DFT results

[hybrid DFT (HSE06)] Cs2PdC2 (space group P-3m1): average volume per atom = 29.9 A^3/atom; vs measured: volume = 29.02 Å³/atom (diffraction)
[HSE12] α-MoB, +1.6% biaxial strain parallel to (100) (remark: without LO-TO splitting): ω_max(Γ) = 703 cm-1
[hybrid DFT (HSE06)] Mg2Cd2SSe3 (space group P3m1), +2% biaxial strain parallel to (11-20): computed energy band gap = 2.08 eV
[HSEsol] V8Rh (space group I4/mmm), +2.4% [001] uniaxial strain: D(E) averaged from about 0.2 eV below to about 0.2 eV above EF = 0.727 states/eV per atom, strain-induced change in total energy = 6.273 meV per atom, uniaxial stress (tension positive) = 6.872 GPa
[DFT (PBEsol)] Ti2AgAl3 (space group R-3m) (remark: without LO-TO splitting): ω_max(Γ) = 526 cm-1
[DFT (r2SCAN)] Pt5RuGe2Si (space group Amm2): average volume per atom = 15.1 A^3/atom
[BEEF-vdW] Lu2TaNbSe8 (space group P2): orientationally averaged effective hole mass (harmonic average) = 0.322 m0
[DFT (PBEsol)] SnGeSi4 (space group I-4m2): C33 = 128.2 GPa, C44 = 60.33 GPa, VRH Poisson's ratio = 0.233, empirically estimated Vickers hardness = 7.591 GPa, vL (polycrystal) = 6.228 km s⁻¹, transverse sound velocity vt of the polycrystalline aggregate = 3.674 km s⁻¹
[r2SCAN+D3(BJ)-ATM] Na2ZnSiS4 (space group I-4): computed lowest direct bandgap = 3.913 eV
[MACE-MPA-0 (machine-learned potential)] Co4HfZrSi4 (space group Cmmm): B0 = 189 GPa
[DFT (PBEsol)] Nb3Rh (space group Pm-3n), +0.5% uniaxial strain along [110]: average volume per atom = 16.7 A^3/atom; vs measured: unstrained Nb3Rh (Pm-3n): volume = 16.73 Å³/atom (diffraction)
[DFT (PBEsol)] CsIn4Cl5 (space group I4/m): average volume per atom = 33.0 A^3/atom
[DFT (PBEsol)] AuPt2 (space group C2/m), in the AuCu2 lattice (remark: doubtful): D(E) averaged from about 0.4 eV below to about 0.4 eV above EF = 1.038 states/eV per atom
[hybrid DFT (HSE06)] Cs3AuIBr (space group Imm2): computed energy band gap = 3.77 eV
[HSE06+D3(BJ)] 3R-MoS2 (space group R3m), at 1 GPa: average volume per atom = 16.2 A^3/atom; vs measured: MoS2 (R3m) at ambient pressure: volume = 17.61 Å³/atom (diffraction)
[DFT-LDA] inverse Heusler Fe2CoSi (space group F-43m): average volume per atom = 10.3 A^3/atom
[hybrid DFT (HSE06)] ZrMoZn4 (space group F-43m) (remark: without LO-TO splitting): ω_max(Γ) = 321 cm-1
[B3PW91] ZnInNO (space group Pmc21): computed lowest direct bandgap = 1.646 eV
[M06-SX] PdO2 (space group P63mc), +1% biaxial strain parallel to (0001): computed energy band gap = 3.01 eV
[hybrid DFT (HSE06)] Ti3TaSi2 (space group Cmmm): D(E) averaged from about 0.2 eV below to about 0.2 eV above EF = 0.572 states/eV per atom
[DFT (r2SCAN)] Ti3FeRh2 (space group P4/mmm), in the Zr3FeRh2 lattice (remark: doubtful): computed energy band gap = 0.00 eV
[revM06] CuPt-ordered GaAlAs2 (space group R3m): computed lowest direct bandgap = 3.180 eV
[hybrid DFT (HSE06)] Ca2SnO4 (space group Pbam), +3% biaxial strain parallel to (001): computed lowest direct bandgap = 4.431 eV, strain-induced change in total energy = 18.69 meV per atom, average in-plane stress (tensile positive) = 7.328 GPa; vs measured: unstrained Ca2SnO4 (Pbam): band gap = 5.05 eV
[r2SCAN+rVV10] Ta3Mn (space group Cmmm): average volume per atom = 16.1 A^3/atom
[PET-MAD-S 1.6 (machine-learned potential)] Mo2NbSb (space group P42/mmc): C44 = 86.86 GPa, VRH Poisson's ratio = 0.268, vL (polycrystal) = 5.795 km s⁻¹, transverse sound velocity vt of the polycrystalline aggregate = 3.264 km s⁻¹, Debye temperature from elastic constants = 419.4 K
[rVV10] HfTiSe2Te2 (space group P3m1), +1% biaxial strain parallel to (0001): D(E) averaged from about 0.2 eV below to about 0.2 eV above EF = 0.358 states/eV per atom, strain-induced change in total energy = 1.401 meV per atom, average in-plane stress (tensile positive) = 0.874 GPa
[GAM] NaLi2Ta3O6 (space group Cm): minimum optical phonon frequency ω_min at the Γ point (imaginary modes negative) = 142.9 cm-1
[PET-OMat-S (machine-learned potential)] Mg3Ag2Zn (space group Cmmm): B0 = 57 GPa
[DFT (r2SCAN)] Fe2O3 (space group R-3c) (remark: doubtful: the run may have ended in a false, metastable or unconverged electronic or spin state; without LO-TO splitting): ω_max(Γ) = 678 cm-1; vs measured: highest zone-centre phonon = 614 cm⁻¹ (corundum-type alpha, powder, Raman)
[TM] Cd4Se2STe (space group Pm): average volume per atom = 29.0 A^3/atom
[r2SCAN+D3(BJ)] LaScO4 (space group Cm): average volume per atom = 12.9 A^3/atom
[hybrid DFT (HSE06)] BaLaZn2Si2 (space group P-3m1), +1% biaxial strain parallel to (0001): computed energy band gap = 0.00 eV